[r2SCAN+rVV10] 2H-WSe₂, (0001) biaxial strain, ε = +4.5%: lowest zone-center optical phonon frequency (negative if imaginary) = 20.75 cm^-1, orientation-averaged phonon thermal conductivity at 300 K = 30.29 W/mK, κph(300 K) perpendicular to the c axis = 44.23 W/mK, c-axis lattice thermal conductivity at 300 K = 2.417 W/mK, average lattice thermal conductivity of the isotopically pure crystal at 300 K = 31.99 W/mK; vs experiment: unstrained WSe2 (P63/mmc): thermal conductivity = 2.2 W/(m K) (along c, 295 K, time-domain thermoreflectance), thermal conductivity = 40 W/(m K) (in the basal plane, 295 K, time-domain thermoreflectance)
[r2SCAN] chalcopyrite LiInTe2 (I-42d), +1.6% biaxial strain in the (110) plane: lowest zone-center optical phonon frequency (negative if imaginary) = 46.37 cm^-1, ⟨ε∞⟩ = 6.382, long-wavelength refractive index n∞ averaged over polarisation directions = 2.526
[HSE06+D3] C₂BiO₃ (No. 12), (100) biaxial strain, ε = -1.6%: lowest zone-center optical phonon frequency (negative if imaginary) = 59.74 cm^-1
[BEEF-vdW] LiSr2AgAs2 (P-6m2): lowest zone-center optical phonon frequency (negative if imaginary) = 49.20 cm^-1
[EAM (force field)] Ta₂PtCu₃ (No. 166): lowest zone-center optical phonon frequency (negative if imaginary) = 23.80 cm^-1
[HSE06] cooperite (PtS), under uniaxial strain of -0.5% in the [100] direction: lowest zone-center optical phonon frequency (negative if imaginary) = 112.8 cm^-1
[LDA] Mg₂LaZn₂ (No. 139): lowest zone-center optical phonon frequency (negative if imaginary) = 98.54 cm^-1
[PBEsol] HfSnGe₂O₈ (No. 44): lowest zone-center optical phonon frequency (negative if imaginary) = 52.55 cm^-1, ⟨ε∞⟩ = 4.743, long-wavelength refractive index n∞ averaged over polarisation directions = 2.178